Computed values

Ta3NbC2 [P3m1]; PBEsol; arithmetic mean of the Voigt and Reuss shear moduli 134.7 GPa; Young's modulus (Voigt–Reuss–Hill average) 345.0 GPa; elastic stiffness constant C11 477.1 GPa; elastic stiffness constant C12 163.7 GPa; elastic stiffness constant C13 144.5 GPa; elastic stiffness constant C33 502.2 GPa
half-Heusler LuPtSb; PET-OMAD-S (machine-learned potential); arithmetic mean of the Voigt and Reuss shear moduli 48.64 GPa; Young's modulus (Voigt–Reuss–Hill average) 125.8 GPa; elastic stiffness constant C11 168.1 GPa; elastic stiffness constant C12 68.40 GPa; elastic stiffness constant C44 47.86 GPa; Voigt-Reuss-Hill Poisson ratio ν_VRH 0.294
trigonal CHfN2Ti2 [P3m1]; PET-MAD-S 1.6 (machine-learned potential); arithmetic mean of the Voigt and Reuss shear moduli 167.6 GPa; Young's modulus (Voigt–Reuss–Hill average) 409.7 GPa; elastic stiffness constant C11 464.2 GPa; elastic stiffness constant C12 137.2 GPa; elastic stiffness constant C13 146.2 GPa; elastic stiffness constant C33 423.1 GPa
cubic STe3Zn4 [P-43m]; PBEsol; arithmetic mean of the Voigt and Reuss shear moduli 25.80 GPa; Young's modulus (Voigt–Reuss–Hill average) 67.10 GPa; highest Γ-point phonon frequency of the simulation cell 260.9 cm^-1; mixing energy relative to ZnTe and ZnS in the F-43m structure 42.97 meV per atom; Voigt-Reuss-Hill Poisson ratio ν_VRH 0.301; longitudinal sound velocity vl (polycrystalline) 4.061 km s⁻¹
carobbiite (potassium fluoride); PET-OMAD-S (machine-learned potential); arithmetic mean of the Voigt and Reuss shear moduli 17.92 GPa; Young's modulus (Voigt–Reuss–Hill average) 45.15 GPa; elastic stiffness constant C11 66.11 GPa; elastic stiffness constant C12 13.95 GPa; elastic stiffness constant C44 13.88 GPa; Voigt-Reuss-Hill Poisson ratio ν_VRH 0.260; vs lab value: shear modulus = 16 GPa, Young's modulus = 42.58 GPa (NaCl structure, polycrystal, 298 K, Voigt-Reuss-Hill average of single-crystal constants, from single-crystal elastic constants), C11 = 65 GPa (rocksalt), C12 = 14.6 GPa (NaCl structure, single crystal, 298 K, adiabatic, ultrasonic), C44 = 12.32 GPa (cubic, single crystal, 295 K), Poisson's ratio = 0.275 (isotropic average of measured elastic constants)
cubic NaZn3 [Pm-3m]; PBEsol; arithmetic mean of the Voigt and Reuss shear moduli 18.03 GPa; Young's modulus (Voigt–Reuss–Hill average) 47.66 GPa; elastic stiffness constant C11 61.01 GPa; elastic stiffness constant C12 36.44 GPa; elastic stiffness constant C44 23.32 GPa; Voigt-Reuss-Hill Poisson ratio ν_VRH 0.322
tetragonal Co2RuTa [P4/mmm]; SevenNet-l3i5 (machine-learned potential); arithmetic mean of the Voigt and Reuss shear moduli 45.90 GPa; Young's modulus (Voigt–Reuss–Hill average) 128.8 GPa; elastic stiffness constant C11 316.4 GPa; elastic stiffness constant C12 251.8 GPa; elastic stiffness constant C13 166.8 GPa; elastic stiffness constant C33 245.8 GPa
tetragonal AsSiW [P4/nmm]; PET-OMAD-S (machine-learned potential); arithmetic mean of the Voigt and Reuss shear moduli 75.19 GPa; Young's modulus (Voigt–Reuss–Hill average) 197.7 GPa; elastic stiffness constant C11 212.3 GPa; elastic stiffness constant C12 163.8 GPa; elastic stiffness constant C13 133.4 GPa; elastic stiffness constant C33 330.9 GPa
trigonal C2Cs2Pt [P-3m1]; PET-OMAD-S (machine-learned potential); arithmetic mean of the Voigt and Reuss shear moduli 14.58 GPa; Young's modulus (Voigt–Reuss–Hill average) 38.77 GPa; elastic stiffness constant C11 35.76 GPa; elastic stiffness constant C12 20.38 GPa; elastic stiffness constant C13 10.35 GPa; elastic stiffness constant C33 287.0 GPa
cubic Au5Cd [F-43m]; PET-OMat-S (machine-learned potential); arithmetic mean of the Voigt and Reuss shear moduli 17.47 GPa; Young's modulus (Voigt–Reuss–Hill average) 49.77 GPa; elastic stiffness constant C11 124.3 GPa; elastic stiffness constant C12 101.9 GPa; elastic stiffness constant C44 23.55 GPa; Voigt-Reuss-Hill Poisson ratio ν_VRH 0.424
graphite (carbon) [P63/mmc], ε_biax = +0.5% in the (0001) plane; rev-vdW-DF2; arithmetic mean of the Voigt and Reuss shear moduli 117.3 GPa; Young's modulus (Voigt–Reuss–Hill average) 279.9 GPa; elastic stiffness constant C11 1022 GPa; elastic stiffness constant C12 169.8 GPa; elastic stiffness constant C13 -7.05 GPa; elastic stiffness constant C33 41.09 GPa; vs lab value: unstrained C (graphite, P63/mmc): shear modulus = 9.7 GPa (polycrystal, 298 K, isotropic graphite, extrapolated to zero porosity), Young's modulus = 1000 GPa (single crystal, whisker, tensile along whisker axis), C11 = 1060 GPa (velocity of sound), C12 = 180 GPa (single crystal, 293 K), C13 = 15 GPa (single crystal, 293 K), C33 = 36.5 GPa (298 K, highly ordered pyrolytic graphite, in air)
trigonal AlCaHSi [P3m1]; PBEsol; arithmetic mean of the Voigt and Reuss shear moduli 41.05 GPa; Young's modulus (Voigt–Reuss–Hill average) 99.15 GPa; elastic stiffness constant C11 157.2 GPa; elastic stiffness constant C12 52.23 GPa; elastic stiffness constant C13 27.94 GPa; elastic stiffness constant C33 54.96 GPa
cubic antiperovskite BrK3O; PBEsol; arithmetic mean of the Voigt and Reuss shear moduli 14.03 GPa; Young's modulus (Voigt–Reuss–Hill average) 34.68 GPa; elastic stiffness constant C11 49.20 GPa; elastic stiffness constant C12 8.18 GPa; elastic stiffness constant C44 10.84 GPa
rutile germanium(IV) oxide [P42/mnm]; PET-OMAD-S (machine-learned potential); arithmetic mean of the Voigt and Reuss shear moduli 128.0 GPa; Young's modulus (Voigt–Reuss–Hill average) 323.4 GPa; elastic stiffness constant C11 281.2 GPa; elastic stiffness constant C12 181.1 GPa; elastic stiffness constant C13 164.7 GPa; elastic stiffness constant C33 528.9 GPa; vs lab value: shear modulus = 150.9 GPa (rutile, 293 K, Hill average of single-crystal elastic constants, ultrasonic pulse), Young's modulus = 378 GPa (tetragonal, isotropic average), C11 = 337.2 GPa (rutile structure, 298 K), C12 = 188.2 GPa (single crystal, ultrasonics), C13 = 187.4 GPa (rutile structure, 298 K), C33 = 599.4 GPa (single crystal, ultrasonics)
rock salt stannous telluride, pressure: 1.5 GPa; PBEsol; arithmetic mean of the Voigt and Reuss shear moduli 32.18 GPa; Young's modulus (Voigt–Reuss–Hill average) 80.64 GPa; elastic stiffness constant C11 155.2 GPa; elastic stiffness constant C12 3.95 GPa; elastic stiffness constant C44 16.61 GPa; Voigt-Reuss-Hill Poisson ratio ν_VRH 0.253; vs lab value: SnTe (Fm-3m) at ambient pressure: shear modulus = 19.7 GPa (ultrasonic pulse echo), Young's modulus = 51.2 GPa (ultrasonic pulse echo), C11 = 112.5 GPa (298 K), C44 = 11.72 GPa (298 K), Poisson's ratio = 0.267 (isotropic average of measured elastic constants); SnTe (cubic, Fm-3m) at ambient pressure: C12 = 2.1 GPa (293 K)
cubic C3NZr4 [Pm-3m]; PET-OMAD-S (machine-learned potential); arithmetic mean of the Voigt and Reuss shear moduli 153.7 GPa; Young's modulus (Voigt–Reuss–Hill average) 374.4 GPa; highest Γ-point phonon frequency of the simulation cell 542.4 cm^-1; mixing energy relative to ZrC and ZrN in the Fm-3m structure -52.70 meV per atom; Voigt-Reuss-Hill Poisson ratio ν_VRH 0.218; longitudinal sound velocity vl (polycrystalline) 7.853 km s⁻¹